Within r²SCAN+SOC, Ti2HfMo2 [R-3m] (on the lattice of Ti2TaMo2) is found to have an electronic DOS in a window of about ±0.2 eV centered on the Fermi energy of 1.106 states/eV per atom.

Hf₃SSe₂Te₃ [No. 156] (-1.5% biaxial strain parallel to (0001)) was studied in rVV10 (remark: doubtful), where its energy relative to the unstrained structure equals 4.080 meV/atom.

MoRh₆Ga [No. 123] was studied in N12, where its calculated energy band gap equals 0.00 eV.

TaNb2Si6 [C222] was studied in DFT-LDA (remark: doubtful: it includes the strain energy of another functional's geometry), where its formation energy per atom equals -0.61 eV per atom.

Within vdW-DF3-opt2, CaAl2Sb2 [R-3m] (on the lattice of CaAl2As2) is found to have an electronic DOS in a window of about ±0.2 eV centered on the Fermi energy of 0.054 states/eV per atom.

Within GGA-PBEsol, SrInO₆I [No. 149] is found to have a calculated energy band gap of 2.24 eV.

ordered ZnGeP₁.₅Sb₀.₅ [No. 5] (-2.4% axial strain in the [010] direction) was studied in HSE, where its volume equals 21.8 Å^3/atom.

MgZr₆Sn [No. 187] was studied in PET-OMAD-S (machine-learned potential), where its elastic stiffness constant C44 equals 40.61 GPa, its Poisson's ratio νH in the Hill approximation equals 0.315, its polycrystalline P-wave velocity equals 4.644 km/s, its polycrystalline transverse sound velocity equals 2.411 km/s and its Debye temperature (elastic) equals 288.6 K.

PtAu [No. 129] was studied in r²SCAN, where its lattice parameter a equals 2.818 angstrom, its cell parameter along the c axis equals 8.235 angstrom, its theoretical density equals 19.91 g/cm3 and its average nearest-neighbor distance ⟨dNN⟩ equals 2.801 angstrom.

Within GW (G0W0@HSE06), SICl [P1] is found to have a calculated smallest valence-to-conduction band gap at the same k-point of 3.495 eV.

As measured, unstrained AgBiOSe (P4/nmm) has a band gap of 0.96 eV (powder, optical characterization). Within r²SCAN, AgBiOSe [No. 129] (-1.5% biaxial strain parallel to (110)) is found to have a calculated energy band gap of 0.72 eV.

RuCo2Ag [P3m1] (at 6 GPa) was studied in OFR2, where its net magnetization equals 0.77 μB per atom.

Within LDA+U, AuVO₃ [No. 8] is found to have a conduction-band effective mass of 1.16 m_0.

MoCoP [P-62m] was studied in GGA-PBEsol, where its ρ(300 K) equals 58.9 micro-ohm cm.

B₅Bi₂As₂Sb [No. 160] was studied in TASK, where its conduction-band effective mass equals 0.19 m_0.

K2AgSb [Cmcm] (-2.25% uniaxial strain along [100], other dimensions held) was studied in PET-OMat-S+D3(BJ) (machine-learned potential), where its energy relative to the unstrained structure equals 2.225 meV/atom and its uniaxial stress (tension positive) equals -0.991 GPa.

Within GFN1-xTB (tight binding), ruthenium (Ru) (+3% axial strain in the [112̄0] direction) is found to have a lowest optical phonon frequency at Γ (imaginary shown as negative) of 150.3 1/cm.

Fe₅Co [No. 65] was studied in PBEsol+SOC, where its net magnetization equals 2.35 μB per atom.

Within mBEEF, AgGa₂AsTe₂ [No. 119] is found to have a volume of 27.9 Å^3/atom.

Ba₅Sb₂OTe [No. 123] was studied in GGA-PBEsol, where its Debye temperature (elastic) equals 190.6 K.

Within HSE, ordered Si₀.₅Sn₀.₂₅Ge₀.₂₅ [No. 9] is found to have a volume of 23.9 Å^3/atom.

Within r²SCAN, WVZrSnS8 [P-1] is found to have a theoretical density of 4.478 g/cm3, an average nearest-neighbor distance ⟨dNN⟩ of 2.419 angstrom, a lattice parameter a of 6.728 angstrom, a unit-cell edge length b of 7.023 angstrom, a cell parameter along the c axis of 7.328 angstrom and a ⟨d⟩ from the V site to its 6 NNs of 2.387 angstrom.

Rb₂NaAgTiSe₄ [No. 21] was studied in BEEF-vdW, where its volume equals 33.1 Å^3/atom.

CoPtBr₆ [No. 148] was studied in HSE (remark: doubtful), where its hole conductivity effective mass (directional harmonic mean) equals 0.871 m_0.